First-principles data

B2 HfRu | AM05 | volume 16.4 Å³ per atom [experiment: volume = 16.90 Å³/atom (diffraction)]
spinel Mg₂GeO₄, under biaxial strain of +2% in the (110) plane | GGA-PBEsol | volume 10.4 Å³ per atom [experiment: unstrained Mg2GeO4 (Fd-3m): volume = 10.01 Å³/atom (diffraction)]
PtNiSi₂ [Pmc2₁, #26], uniaxial strain ε = -1% along [010] | MACE-MPA-0 (machine-learned potential) | volume 13.7 Å³ per atom
rock-salt ZrS [Fm-3m] | GGA-PBE | volume 17.9 Å³ per atom [experiment: ZrS (P4/nmm): volume = 19.88 Å³/atom (diffraction)]